- AlCo2Si2 (P-3m1): r2SCAN a-axis length 3.891 Å, c-axis lattice parameter 4.583 Å, volumetric mass density 5.554 g/cm3, average nearest-neighbor distance 2.270 Å, minimum first-shell coordination distance d_min of Co 2.246 Å, longest Co bond length in the first coordination shell 2.693 Å
- 2H-niobium(IV) selenide, uniaxial [11-20] strain of +2%: r²SCAN+D3(BJ) a-axis length 3.458 Å, c-axis lattice parameter 12.86 Å, volumetric mass density 6.171 g/cm3, average nearest-neighbor distance 2.593 Å, minimum first-shell coordination distance d_min of Se 2.593 Å, longest Se bond length in the first coordination shell 2.609 Å; vs expt.: unstrained NbSe2 (2H, P63/mmc): a = 3.449 Å; unstrained NbSe2 (hexagonal, P63/mmc): density = 6.3 g/cm³ (298 K)
- cubic lanthanum iron oxide (Pm-3m): r2SCAN a-axis length 3.892 Å, volumetric mass density 6.838 g/cm3, average nearest-neighbor distance 2.107 Å; vs expt.: LaFeO3 (orthorhombic, Pnma): density = 6.63 g/cm³
- Sc5Ag4Zn (P4/mmm), -3% uniaxial strain along [110]: r2SCAN a-axis length 3.329 Å, c-axis lattice parameter 17.53 Å, volumetric mass density 6.172 g/cm3, average nearest-neighbor distance 2.896 Å, minimum first-shell coordination distance d_min of Zn 2.846 Å, longest Zn bond length in the first coordination shell 2.904 Å
- tetradecafluoropentacene (C22F14) (C2/m), under 4 GPa pressure: HSE06+D3 a-axis length 8.557 Å, lattice constant b 7.336 Å, c-axis lattice parameter 12.57 Å, volumetric mass density 2.294 g/cm3, average nearest-neighbor distance 1.321 Å, minimum first-shell coordination distance d_min of C 1.201 Å; vs expt.: C22F14 (C2/m): a = 8.956, b = 7.671, c = 13.26 Å (X-ray diffraction, on the paper's own axes)
- CoFe8PdPt6 (P-1), under 20 GPa pressure: r2SCAN a-axis length 4.399 Å, lattice constant b 6.924 Å, c-axis lattice parameter 6.962 Å, volumetric mass density 14.70 g/cm3, average nearest-neighbor distance 2.469 Å, minimum first-shell coordination distance d_min of Pt 2.464 Å
- AlPRb (C2/m), uniaxial [010] strain of -0.8%: HSE06 a-axis length 10.70 Å, lattice constant b 3.924 Å, c-axis lattice parameter 8.467 Å, volumetric mass density 3.071 g/cm3, average nearest-neighbor distance 2.688 Å, minimum first-shell coordination distance d_min of Rb 3.193 Å
- In3Ag2Co2Sb3 (P3m1), -2.4% uniaxial strain along [1-100]: r2SCAN a-axis length 4.133 Å, c-axis lattice parameter 14.10 Å, volumetric mass density 8.176 g/cm3, average nearest-neighbor distance 2.659 Å, minimum first-shell coordination distance d_min of In 2.617 Å, longest In bond length in the first coordination shell 3.164 Å
- Al2Ga2SSe3 (P3m1), under 3 GPa pressure: r²SCAN+D3(BJ) a-axis length 3.647 Å, c-axis lattice parameter 30.75 Å, volumetric mass density 4.335 g/cm3, average nearest-neighbor distance 2.392 Å, minimum first-shell coordination distance d_min of Se 2.404 Å, longest Se bond length in the first coordination shell 2.421 Å
- As5B6Sb (Cm), (001) in-plane biaxial strain of -1%: HSE06 a-axis length 17.64 Å, lattice constant b 3.394 Å, c-axis lattice parameter 5.959 Å, volumetric mass density 5.528 g/cm3, average nearest-neighbor distance 2.061 Å, minimum first-shell coordination distance d_min of As 2.017 Å
- C12H14Cl4N4O2Pt (P-1), under 3 GPa pressure: r²SCAN+D3(BJ) a-axis length 6.702 Å, lattice constant b 6.957 Å, c-axis lattice parameter 7.968 Å, volumetric mass density 2.720 g/cm3, average nearest-neighbor distance 1.259 Å, minimum first-shell coordination distance d_min of N 1.010 Å; vs expt.: C12H14Cl4N4O2Pt (P-1): a = 6.889, b = 7.707, c = 8.203 Å (single crystal, 173 K, single-crystal X-ray diffraction, on the paper's own axes)
- hcp cobalt metal: PBEsol a-axis length 2.452 Å, c-axis lattice parameter 3.961 Å, volumetric mass density 9.489 g/cm3, average nearest-neighbor distance 2.435 Å, minimum first-shell coordination distance d_min of Co 2.435 Å, longest Co bond length in the first coordination shell 2.452 Å; vs expt.: a = 2.51, c = 4.09 Å, density = 8.9 g/cm³ (α, hcp, 293 K)